When Al2 As2 In3 P3 (space group R3m) (-2.4% biaxial strain in the (0001) plane) is calculated with hybrid DFT (HSE06), the theoretical lowest direct band-gap energy E$_{dir}$ is 1.484 eV.

When Cr3 Re2 W6 (space group C2/m) is calculated with DFT (PBEsol) (remark: without LO-TO splitting), the highest optical phonon frequency at Γ is 260 cm-1.

When CaIrGaSn (space group Cmc21) (at 2 GPa) is calculated with SevenNet-0 (machine-learned potential), the average volume per atom is 20.4 Å³/atom.

We ran HISS on C$_{4}$H$_{12}$Si (space group Pnma) and found that its effective mass of electrons is 0.61 m₀.

We ran SOGGA on Mo3 Nb5 (space group P4/mmm) (-1.6% uniaxial strain along [001]) and found that its average volume per atom is 16.3 Å³/atom.

When N7 Nb4 Ti3 (space group R$\bar{3}$m) (at 3 GPa) is calculated with DFT (PBEsol), the average volume per atom is 9.9 Å³/atom.

We ran hybrid DFT (HSE06) on Al3 As6 Ga2 In1 (space group P3m1) (+0.8% uniaxial strain along [11-20]) and found that its theoretical lowest direct band-gap energy E$_{dir}$ is 1.335 eV, its harmonic average of the effective mass of holes over crystal directions is 0.278 m₀, its E(ε) − E(0) is 0.087 meV atom⁻¹ and its uniaxial stress σ (positive in tension) is 1.194 GPa.

We ran DFT-LDA on a sheet of CdBr2 and found that its ionization potential (IP) is 7.26 eV.

When TaRh (space group P4/nmm) is calculated with rSCAN, the DOS near E$_{F}$ (about ±0.2 eV) is 0.850 states/eV per atom and the average electron speed at the Fermi level is 3.901 10⁵ m/s.

Measurements on unstrained Ga2 S3 (Cc) find a band gap of 3.2 eV. When Ga2 S3 (space group Cm) (+1.6% uniaxial strain along [001]) is calculated with LMBJ, the theoretical energy band gap is 2.61 eV.

When Li3 Np1 S4 (space group C2/c) is calculated with PBEsol+SOC, the magnetic moment per atom is 0.21 μ_B/atom.

When Mg2Cu2BiSb (space group P-4m2) is calculated with SevenNet-0 (machine-learned potential), the shear modulus (VRH average) is 19.83 GPa, the Hill Young's modulus E$_{H}$ is 54.01 GPa, the elastic stiffness constant C$_{11}$ is 93.02 GPa, the elastic stiffness constant C$_{12}$ is 47.84 GPa, the elastic stiffness constant C$_{13}$ is 54.06 GPa and the elastic stiffness constant C$_{33}$ is 88.16 GPa.

When Ge1 O4 Sr2 (space group I4/mmm) is calculated with hybrid DFT (HSE06), the theoretical energy band gap is 4.58 eV.

We ran DFT (r2SCAN) on Cu2 Si1 Te4 (space group I$\bar{4}$2m) and found that its mass per unit volume is 5.704 g/cm³, its avg. NN distance r$_{NN}$ is 2.535 Å, its lattice parameter a is 5.925 Å, its c is 11.04 Å and its ⟨d⟩ from the Te site to its 3 NNs is 2.537 Å.

When Mg4 O7 Zn3 (space group R3m) (-3% biaxial strain in the (11-20) plane) is calculated with DFT (PBEsol), the theoretical lowest direct band-gap energy E$_{dir}$ is 2.464 eV.

We ran DFT (r2SCAN) on Be1 Pb1 S1 Te1 (space group I$\bar{4}$m2) (remark: doubtful) and found that its effective mass of electrons is 0.32 m₀.

When Be3 Hg1 S3 Te1 (space group R3m) is calculated with PET-OMat-S (machine-learned potential), the B$_{0}$ is 47 GPa.

We ran PET-OMat-S+D3(BJ) (machine-learned potential) on Br6 Pt1 Sr1 (space group R$\bar{3}$m) (remark: without LO-TO splitting) and found that its highest optical phonon frequency at Γ is 217 cm-1.

As measured, unstrained Na2FeC5N6H4O3 (Pnnm) has an optical gap of 2.5 eV (single crystal, along c, 100 K, polarized absorption). We ran hybrid DFT (HSE06) on Na$_{2}$FeC$_{5}$N$_{6}$H$_{4}$O$_{3}$ (space group Pnnm) (-3% biaxial strain in the (001) plane) and found that its theoretical energy band gap is 4.03 eV.

We ran optB88-vdW on Sb2 Sc3 Se1 (space group Immm) and found that its Debye temperature derived from elastic moduli is 327.5 K.

When SNF3 (space group Pnma) is calculated with r²SCAN+D3(BJ) (remark: doubtful: two programs disagree under rev-vdW-DF2), the average volume per atom is 14.2 Å³/atom.

When Ag3 Pt1 Sc4 (space group P4/mmm) is calculated with hybrid DFT (HSE06), the DOS near E$_{F}$ (about ±0.2 eV) is 0.545 states/eV per atom.

When F8 O2 Pb1 Ta2 (space group P$\bar{1}$) is calculated with hybrid DFT (HSE06) (remark: doubtful: it includes the strain energy of another functional's geometry), the heat of formation is -3.03 eV per atom.

When Ag1 Ni4 Pd1 (space group F$\bar{4}$3m) is calculated with SevenNet-l3i5 (machine-learned potential) (remark: without LO-TO splitting), the highest optical phonon frequency at Γ is 360 cm-1.

We ran r²SCAN+SOC on Ti6AlGa2N3 (space group C2/m) (remark: doubtful: it includes the strain energy of another functional's geometry) and found that its heat of formation is -1.26 eV per atom.

When Ni2S3 (space group R-3) is calculated with MACE-MPA-0 (machine-learned potential), the B$_{0}$ is 82 GPa.

When O1 Sr1 Te1 Zn1 (space group P6$_{3}$mc) is calculated with MACE-MPA-0 (machine-learned potential), the elastic stiffness constant C$_{44}$ is 15.61 GPa, the Voigt-Reuss-Hill Poisson ratio ν$_{VRH}$ is 0.292, the speed of sound (longitudinal, polycrystalline) is 3.679 km/s, the v$_{t}$ (polycrystal) is 1.996 km/s and the Debye temperature derived from elastic moduli is 229.8 K.

When Pb1 Pd5 Sn1 (space group P4/mmm) is calculated with DFT (PBEsol), the average volume per atom is 17.5 Å³/atom.

We ran DFT (PBEsol) on Pb (space group I4/mmm) and found that its DOS near E$_{F}$ (about ±0.2 eV) is 0.537 states/eV per atom, its average electron speed at the Fermi level is 13.98 10⁵ m/s, its elastic stiffness constant C$_{11}$ is 45.05 GPa, its elastic stiffness constant C$_{12}$ is 49.00 GPa, its elastic stiffness constant C$_{13}$ is 42.23 GPa and its elastic stiffness constant C$_{33}$ is 66.38 GPa.

Experiment gives unstrained NbB2 (AlB2 type, P6/mmm) a band gap of 0 eV (a metal, no gap). We ran DFT (r2SCAN) on hexagonal NbB$_{2}$ (+3% shear strain between [11-20] and [0001]) and found that its theoretical energy band gap is 0.00 eV.

When LaTiNbO6 (space group P-31c) is calculated with TM, the theoretical lowest direct band-gap energy E$_{dir}$ is 3.559 eV.

We ran DFT (r2SCAN) on Cr1 Sn12 (space group Im$\bar{3}$) and found that its DOS near E$_{F}$ (about ±0.4 eV) is 0.512 states/eV per atom, its spin polarization near the Fermi level is 4.39 %, its shear modulus (VRH average) is 6.54 GPa, its Hill Young's modulus E$_{H}$ is 18.76 GPa, its elastic stiffness constant C$_{11}$ is 57.21 GPa and its elastic stiffness constant C$_{12}$ is 42.98 GPa.